Benchmark for C3H4O2N2 (C2/c)

Volume: calculated: r²SCAN+rVV10 8.43 Å³/atom | lab: 9.05 Å³/atom (190 K, diffraction)